How well do first-principles methods describe C18H18O6Zn (C2)?

Volume. Calculations give 9.14 Å³/atom with r2SCAN+rVV10. Measurements give 9.98 Å³/atom (299 K, diffraction).